crystal; space group; method; result; observed
natrotantite (Na2Ta4O11); -; PBE0; "lattice constant a 6.205 Å; lattice constant c 36.666 Å"; a = 6.209, c = 36.619 Å (diffraction)
hcp hafnium; -; BLYP; "lattice constant a 3.233 Å; lattice constant c 5.107 Å"; a = 3.2, c = 5.06 Å (hexagonal)
cubic Laves phase GdFe2; -; revPBE+D3; lattice constant a 7.151 Å; a = 7.4 Å (C15 Laves (MgCu2 type))
Pt2B; P63/mmc; HSE06+D3; "lattice constant a 2.869 Å; lattice constant c 10.245 Å"; -
Heusler Ru2MnSi; Fm-3m; PBE; lattice constant a 5.909 Å; a = 5.887 Å (L21, 298 K)
Cs2In2(Te4O10)(TeO3)2; P-1; rev-vdW-DF2; "lattice constant a 5.842 Å; lattice constant b 7.767 Å; lattice constant c 11.274 Å; cell angle α 79.55 degrees; cell angle β 89.37 degrees; cell angle γ 69.03 degrees"; -
rutile-type nickel(II) fluoride; -; PBEsol; "lattice constant a 4.634 Å; lattice constant c 3.039 Å"; a = 4.651, c = 3.084 Å (tetragonal)
Cs2AgInCl6 double perovskite; Fm-3m; RPBE; lattice constant a 10.987 Å; a = 10.47 Å (cubic double perovskite (elpasolite), 300 K, powder XRD)